Simulation summary

| crystal | space group | case | functional | remark | result | expt. |
|---|---|---|---|---|---|---|
| L12 TiCo3 | Pm-3m, no. 221 | - | LDA | - | D(E) averaged from about 0.2 eV below to about 0.2 eV above E_F 1.304 states/eV per atom; mean Fermi speed 2.468 10⁵ m/s; largest local spin magnetic moment μ_spin 0.000 μB | - |
| Cr3Si-type Mo3Sn | - | -0.8% biaxial strain parallel to (110) | HISS | - | D(E) averaged from about 0.2 eV below to about 0.2 eV above E_F 0.458 states/eV per atom; strain energy E_s 2.948 meV/atom; mean in-plane stress σ_∥ (positive = tensile) -3.683 GPa | - |
| Zn2Cu | P4/nmm, no. 129 | -2.4% biaxial strain parallel to (001) | r2SCAN | - | D(E) averaged from about 0.2 eV below to about 0.2 eV above E_F 0.207 states/eV per atom; strain energy E_s 0.868 meV/atom; mean in-plane stress σ_∥ (positive = tensile) 0.073 GPa | - |
| BaSrCd2Zn2 | P-3m1, no. 164 | at the lattice parameters of BaSrAg2Zn2 | r2SCAN+SOC | doubtful | D(E) averaged from about 0.2 eV below to about 0.2 eV above E_F 0.772 states/eV per atom | - |
| B19 TiAu | Pmma, no. 51 | - | AM05 | - | D(E) averaged from about 0.2 eV below to about 0.2 eV above E_F 1.087 states/eV per atom; mean Fermi speed 2.909 10⁵ m/s; spin polarisation in the vicinity of the Fermi level 9.17 %; largest local spin magnetic moment μ_spin 0.401 μB | ordered moment 0.15 μB (for Ti, at 2 K, by neutron diffraction, on a polycrystal) |
| SrNiCu2 | R-3m, no. 166 | - | SCAN | - | D(E) averaged from about 0.2 eV below to about 0.2 eV above E_F 0.461 states/eV per atom; mean Fermi speed 5.284 10⁵ m/s | - |
| FeCo2Pd | P4mm, no. 99 | - | r2SCAN | doubtful: it relaxed to a cell whose proportions differ from the given one's by over 8% | D(E) averaged from about 0.2 eV below to about 0.2 eV above E_F 0.734 states/eV per atom; mean Fermi speed 3.429 10⁵ m/s; spin polarisation in the vicinity of the Fermi level -67.19 %; Hill shear modulus 67.94 GPa; Young's modulus (Voigt–Reuss–Hill average) 182.2 GPa; elastic stiffness c11 289.4 GPa | - |
| BaCaZnIn | F-43m, no. 216 | - | optB88-vdW | - | D(E) averaged from about 0.2 eV below to about 0.2 eV above E_F 0.791 states/eV per atom; mean Fermi speed 4.157 10⁵ m/s | - |
| Pt8NiPd | P4/m, no. 83 | +1.6% biaxial strain parallel to (001) | HSEsol | - | D(E) averaged from about 0.2 eV below to about 0.2 eV above E_F 0.585 states/eV per atom; spin polarisation in the vicinity of the Fermi level -17.43 %; largest local spin magnetic moment μ_spin 1.451 μB | - |
| TaTi3CN3 | P-6m2, no. 187 | - | HSE06 | doubtful | D(E) averaged from about 0.2 eV below to about 0.2 eV above E_F 0.385 states/eV per atom | - |
| MnInAl2 | I4/mmm, no. 139 | - | PBEsol | - | D(E) averaged from about 0.2 eV below to about 0.2 eV above E_F 0.372 states/eV per atom; mean Fermi speed 3.644 10⁵ m/s; spin polarisation in the vicinity of the Fermi level 56.95 %; largest local spin magnetic moment μ_spin 2.158 μB | - |
| Zn2InN | P63/mmc, no. 194 | - | rMS-RPBEl | - | D(E) averaged from about 0.2 eV below to about 0.2 eV above E_F 0.377 states/eV per atom | - |